{"compound": "Ag₃CuAl₈", "space_group": "C222", "system": "-0.8% biaxial strain in the (001) plane", "method": "PET-OMAD-S (machine-learned potential)", "mean atomic volume [Å³/atom]": 16}
{"compound": "Fe₇Co₄Ni₃", "space_group": "P4/mmm", "system": "-2.25% uniaxial strain along [001]", "method": "PBEsol", "mean atomic volume [Å³/atom]": 11}
{"compound": "Mo", "method": "LAK", "mean atomic volume [Å³/atom]": 16, "expt.": "volume = 15.58 Å³/atom (diffraction)"}
{"compound": "Hf₂TiN₃", "space_group": "P2/m", "method": "PBE", "mean atomic volume [Å³/atom]": 11}